compound	space group	case	method	remark	result	measured
tetragonal Bi<sub>2</sub>OS<sub>2</sub>	P4/nmm, #129	-	HSE06+D3(BJ)	-	calculated energy gap 1.40 eV	band gap 0.99 eV (tetragonal layered, CeOBiS2 type, powder, diffuse reflectance)
hexagonal CeAgPb	P6<sub>3</sub>mc, #186	-	r2SCAN	-	net magnetic moment μ 0.35 μ_B/atom	-
monoclinic BaTi<sub>5</sub>O<sub>11</sub> (barium pentatitanate)	P2<sub>1</sub>/c, #14	neutral Ti monovacancy (site 3 of 5), 68-atom cell	MS1	-	total magnetic moment per cell 2 μB; largest atomic spin magnetic moment 0.706 μB	-
rhombohedral InGa<sub>4</sub>P<sub>2</sub>Sb<sub>3</sub> (11-20) surface	R3m, #160	4.2 Å film	LDA	-	E<sub>vac</sub> − E<sub>CBM</sub> 3.97 eV	-
BiNbO4	I41/a	(101) surface, 9.6 Å film	HSE06	-	ionization potential 6.69 eV	-
trigonal CaAu<sub>2</sub>AgZn<sub>2</sub> (10-10) surface	P-3m1, #164	7.7 Å film	r2SCAN+SOC	-	WF 4.44 eV	-
monoclinic Pt<sub>7</sub>PdGe<sub>2</sub>Si<sub>6</sub>	Pm, #6	neutral Pt monovacancy (site 4 of 7), 32-atom cell	r2SCAN	-	density of states N(E) averaged over approximately E<sub>F</sub> ± 0.4 eV 0.253 states/eV per atom	-
tetragonal LaPdGe<sub>2</sub>Si (100) surface	I4mm, #107	6.7 Å film	rev-vdW-DF2	-	calculated energy gap 0.00 eV	-
tetragonal TiPt<sub>5</sub>P	P4/mmm, #123	Cl replacing P, 1 in 4	LDA	-	density of states N(E) averaged over approximately E<sub>F</sub> ± 0.4 eV 0.536 states/eV per atom	-
rhombohedral SrHfP<sub>2</sub> (11-20) surface	R3m, #160	9.6 Å film	LDA	-	WF 3.38 eV	-
Ta<sub>4</sub>AlC<sub>3</sub> MAX phase	-	-	PBEsol	-	density of states N(E) averaged over approximately E<sub>F</sub> ± 0.4 eV 0.303 states/eV per atom	-
hexagonal SrAgSi	P6<sub>3</sub>/mmc, #194	Ca replacing Sr, 1 in 8	r2SCAN	-	substitution energy E<sub>sub</sub> 0.14 eV	-
trigonal Sr<sub>3</sub>Ga<sub>3</sub>Ge<sub>2</sub>TaO<sub>14</sub>	P321, #150	In replacing Ge, 1 in 4	HSE06	-	calculated max. energy gap near E<sub>F</sub> 4.291 eV; calculated energy of the lowest unoccupied state relative to the highest occupied state 0.527 eV; total magnetic moment per cell 1 μB; largest atomic spin magnetic moment 0.596 μB	-
hexagonal VNi<sub>3</sub>	P6<sub>3</sub>/mmc, #194	-	HSE06	-	formation energy -0.09 eV atom⁻¹	-
orthorhombic LaFe<sub>2</sub>C<sub>2</sub> (010) surface	Fddd, #70	4.3 Å film	optB88-vdW	-	density of states N(E) averaged over approximately E<sub>F</sub> ± 0.2 eV 0.833 states/eV per atom	-
Sc4NiCu3	P4/mmm	-	HISS	-	density of states N(E) averaged over approximately E<sub>F</sub> ± 0.4 eV 0.540 states/eV per atom	-
monoclinic ThTlTe<sub>2</sub>Br	P2<sub>1</sub>/m, #11	-	r2SCAN	-	lattice constant a 9.592 angstrom; lattice constant b 4.527 angstrom; c lattice constant 9.638 angstrom; ρ<sub>calc</sub> 6.344 g/cc; average nearest-neighbor distance 3.059 angstrom; interaxial angle β in the conventional cell 105.2 degrees	-
rhombohedral HgCdSTe	R3m, #160	neutral Cd on the Hg site, 28-atom cell	r2SCAN	-	calculated energy of the lowest unoccupied state relative to the highest occupied state 0.000 eV	-
hexagonal Hf<sub>2</sub>GeSb	P6<sub>3</sub>/mmc, #194	neutral Ge monovacancy, 32-atom cell, from the pure elements	HSE06	doubtful: it includes the strain energy of another functional's geometry	formation enthalpy 3.63 eV	-
tetragonal RuIrO<sub>4</sub>	I4<sub>1</sub>md, #109	-	vdW-DF3-opt2	-	density of states N(E) averaged over approximately E<sub>F</sub> ± 0.4 eV 0.499 states/eV per atom; mixing energy relative to RuO<sub>2</sub> and IrO<sub>2</sub> in the P42/mnm structure -12.28 meV/atom	-
tetragonal Sr<sub>2</sub>CuSi<sub>2</sub>O<sub>7</sub>	P-42<sub>1</sub>m, #113	-	LDA	doubtful: it includes the strain energy of another functional's geometry	formation energy -2.91 eV atom⁻¹	-
Sn3Ge3Si10	Cm	-	mTASK	-	calculated max. energy gap near E<sub>F</sub> 0.759 eV; calculated energy of the lowest unoccupied state relative to the highest occupied state 0.759 eV	-
orthorhombic AgCuS (silver copper sulfide)	Cmcm, #63	Mg replacing Cu, 12.5% Mg	PBEsol	-	lattice constant a 3.889 angstrom; lattice constant b 6.865 angstrom; c lattice constant 8.164 angstrom; average distance from the dopant site to its 3 nearest neighbors 2.375 angstrom; relative variation of the volume per atom 3.059 %	-
half-Heusler ScNiBi (110) surface	-	8.7 Å film	LDA	-	E<sub>vac</sub> − E<sub>CBM</sub> 3.94 eV	-
orthorhombic HPN<sub>2</sub> (100) surface	P2<sub>1</sub>2<sub>1</sub>2<sub>1</sub>, #19	7.0 Å film	HISS	doubtful: it includes the strain energy of another functional's geometry	surface energy 2.36 J/m2	-
tetragonal Y<sub>2</sub>Pt<sub>4</sub>GeSi<sub>3</sub>	P-4m2, #115	neutral Y on the Pt site (site 1 of 3), 30-atom cell, from the pure elements	PET-OMat-S (machine-learned potential)	-	formation enthalpy 1.90 eV	-
Rb2MgIBr3	C2/m	-	r2SCAN	-	V/N 37.6 Å3/atom	-
CsCuCoS2	I-4m2	(100) surface, 5.7 Å film	PBEsol	-	WF 3.57 eV	-
tetragonal Sr<sub>2</sub>ZnGa<sub>4</sub>Al<sub>3</sub>	P-4m2, #115	neutral Al on the Ga site (site 1 of 3), 30-atom cell	WC	-	density of states N(E) averaged over approximately E<sub>F</sub> ± 0.4 eV 0.260 states/eV per atom	-
tetragonal ZrFe<sub>4</sub>Si<sub>2</sub> (001) surface	P4<sub>2</sub>/mnm, #136	3.7 Å film	r2SCAN	-	surface energy 2.12 J/m2	-
monoclinic Pt<sub>5</sub>Pd<sub>7</sub>	Cm, #8	neutral Pd monovacancy (site 2 of 7), 36-atom cell, Pd-rich	r2SCAN	-	formation enthalpy 1.08 eV	-
Cs3K3Te2SSe3	R3	-	LDA	doubtful: it includes the strain energy of another functional's geometry	mixing energy relative to CsKTeSe and CsKSSe in the P3m1 structure 6.837 meV/atom	-